DFT results

According to PBEsol, trigonal CuSrO<sub>6</sub>I (space group P312) has a ΔH<sub>f</sub> of -1.14 eV atom⁻¹.
At the PBEsol level, tetragonal Sn<sub>4</sub>AuAgCa<sub>6</sub> (space group I4/mmm) shows a frequency of the lowest Γ-point optical mode (negative values denote imaginary frequencies) of 36.95 cm-1.
According to PBEsol, AlScIn2N4 (space group R-3m) has a frequency of the lowest Γ-point optical mode (negative values denote imaginary frequencies) of 93.62 cm-1, an average high-frequency dielectric constant of 8.404, a direction-averaged lattice contribution to the thermal conductivity at 300 K of 7.050 W/m-K, a phonon thermal conductivity κ<sub>ph</sub> in the plane normal to c at 300 K of 7.614 W/m-K, a c-axis lattice thermal conductivity at 300 K of 5.920 W/m-K and a mean phonon thermal conductivity κ<sub>ph</sub> at 300 K, excluding phonon-isotope scattering of 7.054 W/m-K.
At the EAM (force field) level, monoclinic AuPdPt<sub>10</sub> (space group C2/m) shows a shear sound speed (polycrystalline) of 1.659 km/s and a Debye characteristic temperature from elastic data of 225.9 K.
According to RPA@r2SCAN, trigonal Ta<sub>2</sub>LiNaS<sub>4</sub> (space group P-3m1) has a ΔH<sub>f</sub> of -1.49 eV atom⁻¹.
According to HSE06, monoclinic Cd<sub>2</sub>Sr<sub>2</sub>BaO<sub>5</sub> (space group C2/m) (remark: doubtful) has a harmonic average of the effective mass of holes over crystal directions of 1.530 m0.
According to r2SCAN, monoclinic Si<sub>3</sub>GeN<sub>4</sub> (space group Pm) has a static dielectric constant ε<sub>0</sub> of 8.2.
At the PBEsol level, cubic GaCuLaSc (space group F-43m) shows a volume per atom of 21.3 A^3/atom.
According to r2SCAN, RbGaBrCl2 (space group P1) has a mean nearest-neighbour (NN) separation for bromine of 2.390 Å.
At the r2SCAN level, orthorhombic VTi<sub>3</sub>C<sub>3</sub>N (space group Amm2) shows a DOS within ~0.2 eV of E<sub>F</sub> of 0.363 states/eV per atom.
According to r2SCAN, orthorhombic BaSeI (space group Immm) has a static dielectric constant ε<sub>0</sub> of 7.0.
At the PET-OMat-S (machine-learned potential) level, Co2AlSi2 (space group P-3m1) (+3% biaxial strain in the (0001) plane) shows a strain energy per atom of 20.60 meV/atom and a mean in-plane normal stress in the tension-positive convention of 8.242 GPa.
At the HSE06 level, trigonal ZrHfS<sub>2</sub>Te<sub>2</sub> (space group P-3m1) shows a theoretical bandgap of 0.00 eV.
According to PET-OMAD-S (machine-learned potential), Sr2CdO3 (space group P-3m1) has a Hill-averaged shear modulus G<sub>H</sub> of 46.56 GPa, a VRH Young's modulus of 122.1 GPa, an elastic constant C<sub>11</sub> of 176.1 GPa, an elastic constant C<sub>12</sub> of 87.39 GPa, an elastic constant C<sub>13</sub> of 68.14 GPa and an elastic constant C<sub>33</sub> of 173.0 GPa.
According to r2SCAN, orthorhombic CaKBr<sub>3</sub> (space group Cmcm) (-2.25% biaxial strain in the (001) plane, other dimensions held) has a theoretical minimum vertical band gap of 5.163 eV.
According to LDA, ZnAg6Al (space group P-6m2) (on the lattice of MgAg6Al) has a DOS within ~0.2 eV of E<sub>F</sub> of 0.324 states/eV per atom.
At the vdW-DF2 level, CS2 (space group Pa-3) shows a ΔH<sub>f</sub> of -0.04 eV atom⁻¹.
According to evGW@r2SCAN, cubic Al<sub>4</sub>As<sub>3</sub>Bi (space group P-43m) has a theoretical bandgap of 1.28 eV.
According to M06-SX, beta-AlAgO<sub>2</sub> has a theoretical bandgap of 2.68 eV. Experimentally, it has a band gap of 2.95 eV (powder).
According to evGW0@r2SCAN, tetragonal AlInSc<sub>2</sub>N<sub>4</sub> (space group P4mm) has a theoretical minimum vertical band gap of 1.754 eV.
At the GFN1-xTB (tight binding) level, orthorhombic GeGa<sub>2</sub>O<sub>4</sub> (space group Ama2) (+2% biaxial strain in the (010) plane) shows a volume per atom of 16.0 A^3/atom.
At the r2SCAN level, rhombohedral ZnHg<sub>4</sub>S<sub>5</sub> (space group R3m) shows an a of 4.100 Å, a length of lattice vector c of 50.83 Å, a ρ of 6.921 g/cm^3 and an average nearest-neighbor distance ⟨d<sub>NN</sub>⟩ of 2.484 Å.
According to PBEsol+D3, orthorhombic Sn<sub>2</sub>CaSrO<sub>6</sub> (space group Imm2) has a theoretical minimum vertical band gap of 2.237 eV.
According to PET-MAD-S 1.6 (machine-learned potential), rhombohedral Zn<sub>3</sub>CdSe<sub>4</sub> (space group R3m) has a direction-averaged lattice contribution to the thermal conductivity at 300 K of 7.186 W/m-K, a phonon thermal conductivity κ<sub>ph</sub> in the plane normal to c at 300 K of 8.408 W/m-K, a c-axis lattice thermal conductivity at 300 K of 4.742 W/m-K and a mean phonon thermal conductivity κ<sub>ph</sub> at 300 K, excluding phonon-isotope scattering of 7.467 W/m-K.